{"formula": "WSeTe", "sg": "P63mc, hexagonal", "case": "2D slab, layer count 2", "xc": "rVV10", "remark": "doubtful", "ionization potential (IP) [eV]": 4.2}
{"formula": "Al2CS", "sg": "R3m", "case": "(11-20) surface, 6.9 Å film", "xc": "rVV10", "ionization potential (IP) [eV]": 5.0}
{"formula": "ordered In0.5Ga0.5Bi", "sg": "P3m1, trigonal", "case": "(11-20) face, 7.0 Å thick layer", "xc": "PBE", "ionization potential (IP) [eV]": 4.4}
{"formula": "ZrO2 (zirconium oxide)", "sg": "C2/m, monoclinic", "case": "(100) face, 12.6 Å thick layer", "xc": "LDA", "ionization potential (IP) [eV]": 7.3}
{"formula": "LaBC", "sg": "I4mm, tetragonal", "case": "(100) face, 8.0 Å thick layer", "xc": "r2SCAN", "ionization potential (IP) [eV]": 1.9}
{"formula": "Mo4Se7S", "sg": "R3m", "case": "sheet, 1 layer", "xc": "HSE06@PBE", "remark": "doubtful", "ionization potential (IP) [eV]": 5.4}
{"formula": "Janus SnSSe", "sg": "P3m1, trigonal", "case": "2D slab, layer count 3", "xc": "LDA", "remark": "doubtful", "ionization potential (IP) [eV]": 5.8}
{"formula": "α-germanium monoselenide", "case": "2D slab, layer count 2", "xc": "r2SCAN", "ionization potential (IP) [eV]": 4.7, "measured": "GeSe (orthorhombic (GeS-type, Pnma)): ionisation energy = 5.47 eV (photoemission)"}